Simulation summary

Ti2GeSi3 [P2/c] / DFT-PBEsol / E_form: -0.6 eV per atom
antimony telluride, neutral Te vacancy defect (Vac_{Te}) (3-fold site) in a sheet, supercell of 45 atoms at an in-plane biaxial strain of -2% / DFT-PBE / vertical distance between the top and bottom atoms: 7.600 angstrom / average displacement of first-nearest-neighbor atoms away from the defect site: -0.073 angstrom / max. displacement of host atoms: 0.143 angstrom
Hf3Zr2N5 [Immm] / AM05 / near-Fermi-level density of states (DOS, window half-width ≈ 0.4 eV): 0.307 states/eV per atom
indium monotelluride [P6_3/mmc], As incorporated on the Te sublattice (As_{Te}), 1 out of 16 / PBEsol+D3 / theoretical gap between the highest occupied and lowest unoccupied levels: 0.000 eV
actinium oxybromide [P4/nmm] / DFT-r2SCAN / one-third of the trace of the high-frequency dielectric tensor: 4.063 / isotropically averaged refractive index n(λ → ∞): 2.016 / optical birefringence (extraordinary minus ordinary): -0.039
indium [Fm-3m] / DFT-PBE / Poisson's ratio (Hill): 0.423 / polycrystalline P-wave velocity: 2.453 km/s / transverse sound velocity vt of the polycrystalline aggregate: 0.897 km/s / Debye temperature from elastic constants: 100.3 K [experiment: In (A6 (tetragonal), I4/mmm): transverse speed of sound = 0.71 km/s; In (I4/mmm): Poisson's ratio = 0.45 (cast), longitudinal speed of sound = 2.56 km/s (polycrystal, 293 K); In (phase not stated): Debye temperature = 108 K (low temperature limit)]
Mg2Cd [Cmcm], (001) face, 10.1 Å thick film / DFT-PBE / WF: 3.8 eV
tungsten, (111) face, 7.3 Å thick film / DFT-PBE / WF: 3.9 eV [experiment: work function = 4.3 eV (single crystal, (111) face, thermionic emission)]
LaIrSi3 [I4mm], Ge incorporated on the Si sublattice (Ge_{Si}) (5-fold site), 1 out of 15 / DFT-r2SCAN / near-Fermi-level density of states (DOS, window half-width ≈ 0.4 eV): 0.287 states/eV per atom
Na2Li4InSb [R-3m] / DFT-PBEsol / near-Fermi-level density of states (DOS, window half-width ≈ 0.4 eV): 0.324 states/eV per atom
AlSb [F-43m], (110) surface, 8.7 Å film / DFT-r2SCAN / conduction band minimum below the vacuum level: 4.2 eV [experiment: electron affinity = 3.65 eV (single crystal, (110) face, photoelectric threshold minus gap)]
ZrSnS4 [P3m1], Al substituting for Sn, 1 in 4 / DFT-HSE06 (remark: doubtful) / total magnetic moment per cell: 0.500 μ_B / largest on-site spin moment: 0.071 μ_B
Hf2PtCu [P4/mmm], (110) face, 4.7 Å thick film / optB88-vdW / WF: 4.3 eV
fluorite-type Al2Cu, (110) face, 6.1 Å thick film / DFT-PBEsol / near-Fermi-level density of states (DOS, window half-width ≈ 0.2 eV): 0.437 states/eV per atom
chalcopyrite NaPN2 [I-42d], (110) face, 10.5 Å thick film / DFT-PBEsol / average nearest-neighbor distance ⟨dNN⟩: 1.804 angstrom / slab thickness between the outermost nuclei: 9.816 angstrom / shortest interatomic contact: 1.530 angstrom
beta-lithium sulfate [P2_1/c], (100) face, 8.1 Å thick film / DFT-r2SCAN / VBM depth below vacuum: 7.5 eV
SnSi5C6 [Cm] / DFT-PBEsol / K0: 204 GPa
tin, (100) film, around 12 angstroms thick, outermost tin swapped out for indium / DFT-PBEsol / WF: 4.1 eV
CoNiAl2 [I4/mmm], (100) face, 10.1 Å thick film / DFT-PBE / WF: 4.8 eV
NbMo3CN3 [P3m1], Se incorporated on the N sublattice (Se_{N}) (site 2 of 3), 1 out of 12 / DFT-PBEsol / near-Fermi-level density of states (DOS, window half-width ≈ 0.4 eV): 0.399 states/eV per atom
In3Al2GaP3As3 [Cm], (010) face, 12.3 Å thick film / PBE0@PBE / theoretical lowest direct bandgap: 2.681 eV
SrCaZrRuO6 [I-4] / DFT-r2SCAN (remark: doubtful: it includes the strain energy of another functional's geometry) / E_form: -2.8 eV per atom
Sr2Ca2SiGe [Pmn2_1], (100) face, 9.8 Å thick film / DFT-PBE / conduction band minimum below the vacuum level: 1.5 eV
hafnium titanate [C2], (100) face, 4.8 Å thick film / DFT-HSE06 / VBM depth below vacuum: 9.1 eV
TlYS2 [R-3m] / SevenNet-0 (machine-learned potential) / volume per atom: 27 A^3/atom
ZrOSe [P2_13], (001) face, 11.6 Å thick film / DFT-PBEsol / conduction band minimum below the vacuum level: 3.1 eV
CsNdTe2 [R-3m] / DFT-PBEsol (remark: not the ground state) / length of lattice vector a: 4.592 angstrom / c lattice constant: 26.31 angstrom / density: 5.521 g/cm^3 / average nearest-neighbor distance ⟨dNN⟩: 3.305 angstrom / shortest interatomic contact: 3.150 angstrom [experiment: a = 4.614, c = 26.539 Å (diffraction)]
Y2ScAlN4 [R-3m], O incorporated on the N sublattice (O_{N}) (next to 3 Al and 3 Y), 1 out of 16 / optB88-vdW / theoretical largest gap near EF: 0.342 eV / theoretical gap between the highest occupied and lowest unoccupied levels: 0.000 eV
ZrTiGe2 [Amm2] / DFT-PBE / lowest q = 0 optical phonon frequency ν_opt (minus sign if imaginary): 50.56 cm^-1
Ag3In2BiO6 [C2/m], Sn substituting for In, 1 in 6 / DFT-PBEsol / substitutional energy: 0.8 eV
InGaAsSb [R3m] / DFT (LDA) / near-Fermi-level density of states (DOS, window half-width ≈ 0.2 eV): 0.097 states/eV per atom
CdZnS2 [R3m], neutral S vacancy defect (Vac_{S}) (next to 1 Cd and 3 Zn), 28-atom simulation cell / DFT-PBEsol / average displacement of first-nearest-neighbor atoms away from the defect site: -0.123 angstrom / max. displacement of host atoms: 1.058 angstrom